Q: What does PBE give for MoTiC in P3m1, no. 156?
A: The basal-plane resistivity scaling figure of merit (ρ0λ) is 21.18 10⁻¹⁶ Ω m² and the ρλ figure of merit for c-axis transport is 19.08 10⁻¹⁶ Ω m².

Q: What does HSE06 give for ordered Hf0.5Zr0.5O2 in Cmmm, no. 65 (+1.5% biaxial strain in the (001) plane, other dimensions held)?
A: The calculated E_gap is 5.09 eV.

Task: estimate the PBE result for rock-salt yttrium arsenide (remark: without LO-TO splitting).
Answer: highest Γ-point phonon frequency 177 1/cm

Q: What does PBEsol give for MgPbSeTe in R3m, no. 160?
A: The hole effective mass mh* harmonically averaged over directions is 0.274 m_0.

Q: What does HSE03 give for SnTiO4 in Pnc2, no. 30?
A: The calculated E_gap is 4.18 eV.

Task: estimate the RPBE result for α-iron disilicide.
Answer: density of states N(E) averaged over approximately EF ± 0.2 eV 0.384 states/eV per atom

Task: estimate the PW91 result for Sn2CGe in Pm, no. 6 (at 3 GPa).
Answer: mean atomic volume 19.5 A^3/atom

Task: estimate the PBE result for zinc-blende aluminum antimonide (-1% uniaxial strain along [111]) (remark: doubtful).
Answer: static relative permittivity 13.4
When unstrained AlSb (zincblende, F-43m) is measured, the static permittivity is 11.

Q: What does PBE give for FeMnB8 in C2/m, no. 12 (on the lattice of MoFeB8)?
A: The average nearest-neighbor distance is 1.835 Å and the mean Mn-site bond distance (CN = 12) is 2.206 Å.

Task: estimate the PBE result for Be5ZnO6 in Cm (-1% biaxial strain in the (001) plane).
Answer: a-axis lattice constant 14.65 Å, lattice parameter b 2.752 Å, c-axis length 4.588 Å, volumetric mass density 3.707 g/cm^3, average nearest-neighbor distance 1.664 Å and shortest Be–neighbor distance in the first coordination shell 1.580 Å

Q: What does PBEsol give for cobalt digermanide (CoGe2) in P-3m1, no. 164 (at 4 GPa)?
A: The a-axis lattice constant is 2.938 Å, the c-axis length is 5.486 Å, the volumetric mass density is 8.269 g/cm^3, the average nearest-neighbor distance is 2.369 Å and the mean Ge-site bond distance (CN = 3) is 2.369 Å.
Experiment gives CoGe2 (face-centered orthorhombic) at ambient pressure a density of 7.5 g/cm³.

Q: What does PBEsol give for Bi2Hg2Ca in P-3m1, no. 164?
A: The volumetric mass density is 9.561 g/cm^3, the average nearest-neighbor distance is 3.001 Å, the a-axis lattice constant is 4.919 Å, the c-axis length is 7.121 Å and the mean Hg-site bond distance (CN = 4) is 3.012 Å.

Task: estimate the PBEsol result for InBN2 in R3m, no. 160.
Answer: a-axis lattice constant 3.050 Å, c-axis length 15.52 Å, volumetric mass density 6.125 g/cm^3 and average nearest-neighbor distance 1.701 Å

Task: estimate the PW91 result for Ga2RhRu in P4/mmm, no. 123.
Answer: density of states N(E) averaged over approximately EF ± 0.2 eV 0.340 states/eV per atom and mean Fermi speed 6.227 10⁵ m/s

Task: estimate the LDA result for trigonal selenium (+0.8% biaxial strain in the (0001) plane).
Answer: hole effective mass mh* harmonically averaged over directions 0.181 m_0, E_strain 0.437 meV per atom and average in-plane normal stress (+ tensile, − compressive) 0.360 GPa
When unstrained Se (trigonal, P3121) is measured, the hole mass is 1.4 m_e (density-of-states).

Q: What does r2SCAN give for NiTiGeSi in Pmn2_1, no. 31?
A: The formation enthalpy is -0.39 eV/atom.

Q: What does PBE+D3(BJ) give for ordered WS1.75Te0.25 in P3m1, no. 156 (-3% uniaxial strain along [11-20])?
A: The a-axis lattice constant is 3.183 Å, the c-axis length is 24.77 Å, the volumetric mass density is 8.465 g/cm^3, the average nearest-neighbor distance is 2.422 Å, the shortest W–neighbor distance in the first coordination shell is 2.386 Å and the largest W–ligand distance in the first coordination shell is 2.717 Å.

Q: What does WC give for CrYGe3 in P6_3/mmc, no. 194 (spins alternating (0001) planes) (remark: doubtful: it includes the strain energy of another functional's geometry)?
A: The energy difference ΔE relative to the ferromagnetically initialised solution is 111.8 meV per Cr atom.

Q: What does MACE-MPA-0 (machine-learned potential) give for ZrWS2 in Pmm2?
A: The mean atomic volume is 15.9 A^3/atom.

Task: estimate the PBE0@PBE result for GaInO3 in Cm, no. 8 (+1% uniaxial strain along [001]).
Answer: calculated E_gap 3.45 eV
In experiments on unstrained GaInO3 (β-Ga2O3 type, C2/m), the band gap is 3.3 eV (approximate).

Task: estimate the r2SCAN result for InYBa2Se5 in Cmc2_1, no. 36 (+0.5% biaxial strain in the (001) plane).
Answer: a-axis lattice constant 4.309 Å, lattice parameter b 19.09 Å, c-axis length 13.36 Å, volumetric mass density 5.275 g/cm^3, average nearest-neighbor distance 2.814 Å and shortest Ba–neighbor distance in the first coordination shell 3.275 Å
In the lab, InYBa2Se5 (Cmc21) shows a = 4.252, b = 18.74, c = 13.271 Å (153 K, diffraction, on the paper's own axes).

Q: What does PBE give for ZrSi3O8 in P3 (+0.8% uniaxial strain along [0001])?
A: The mean atomic volume is 19.2 A^3/atom.

Task: estimate the PET-MAD-S 1.6 (machine-learned potential) result for zinc-blende gallium phosphide in F-43m, no. 216.
Answer: mean atomic volume 20.2 A^3/atom
In the lab, it shows a volume of 20.24 Å³/atom (diffraction).

Q: What does GFN1-xTB (tight binding) give for In3P2As in Cc, no. 9 (+0.5% uniaxial strain along [001])?
A: The mean atomic volume is 27.1 A^3/atom.